Simulation summary

According to DFT (PBE), CrNiSe2 (P-3m1) (at 7.5 GPa) has a V/N of 15.4 Å3/atom.
According to AM05, rock-salt MoC has a V/N of 10.1 Å3/atom.
According to MACE-MPA-0 (machine-learned potential), CdMn2Te3 (P3m1) (+1% uniaxial strain along [0001]) has a V/N of 26.2 Å3/atom.
According to DFT (PBE), SnIn3Cu2Au2 (No. 25) (+0.5% equibiaxial strain in (001)) has a V/N of 20.4 Å3/atom.
At the MACE-MPA-0+D3(BJ) (machine-learned potential) level, Bi2Sc2Se3Te3 (Cm) (at 1.5 GPa) shows a V/N of 25.7 Å3/atom.
At the PET-OMat-S (machine-learned potential) level, ilmenite SnCdO3 shows a V/N of 13.6 Å3/atom.
At the DFT (PBEsol) level, AlIn4P2Sb3 (No. 44) (+0.5% equibiaxial strain in (001)) shows a V/N of 29.7 Å3/atom.
At the MACE-MPA-0 (machine-learned potential) level, Pt3Au (Pm-3m) shows a V/N of 16.1 Å3/atom.
According to DFT (PBEsol), Ca2AsF (No. 166) (at 10 GPa) has a V/N of 17.8 Å3/atom.
According to GFN1-xTB (tight binding), ordered Ge0.125Si0.875 (No. 115) has a V/N of 22.2 Å3/atom.
According to PET-MAD-S 1.6 (machine-learned potential), CsCl-type RuSi (Pm-3m) (-1.5% biaxial strain in the (110) plane) has a V/N of 12.1 Å3/atom.
According to SevenNet-l3i5 (machine-learned potential), GeSn4S2Te3 (No. 107) (at 1.5 GPa) has a V/N of 28.1 Å3/atom.
At the PET-OMat-S (machine-learned potential) level, ScSn2VO6 (P4/mmm) shows a V/N of 12.8 Å3/atom.
According to DFT (PBEsol), Ge2Bi2Te5 (No. 8) (+2% equibiaxial strain in (010)) has a V/N of 32.5 Å3/atom.
At the PBE+U level, Fe2Na2RbF7 (No. 139) shows a V/N of 14.8 Å3/atom.
At the DFT (PBE) level, Nb2TaC3 (No. 164) shows a V/N of 11.2 Å3/atom.
At the PET-OMat-S (machine-learned potential) level, AlIn6P5As2 (No. 160) (-1.5% equibiaxial strain in (0001)) shows a V/N of 25.9 Å3/atom.
At the SevenNet-l3i5 (machine-learned potential) level, Si4GeC3 (No. 215) (uniaxial strain ε = +0.5% along [111]) shows a V/N of 12.9 Å3/atom.
At the r2SCAN meta-GGA level, RuBiO3 (No. 161) shows a V/N of 12.1 Å3/atom.
At the MACE-MPA-0 (machine-learned potential) level, Ga2AlP3 (I-4m2) (-0.5% uniaxial strain along [100]) shows a V/N of 20.8 Å3/atom.
According to DFT (PBEsol), CdMnTe2 (P-3m1) (remark: not the ground state) has a V/N of 25.0 Å3/atom.
Measurements on ZnRbF3 (P63/mmc) find a volume of 14.50 Å³/atom (diffraction). According to vdW-DF, cubic perovskite ZnRbF3 (No. 221) has a V/N of 15.3 Å3/atom.
In the lab, Ag3AsS3 (R3c) shows a volume of 20.85 Å³/atom (63 K, diffraction). At the DFT (PBEsol) level, Ag3AsS3 (No. 161) shows a V/N of 20.5 Å3/atom.
According to DFT-LDA, MgNa2Se2 (No. 72) (uniaxial strain ε = +2.4% along [001]) has a V/N of 24.5 Å3/atom.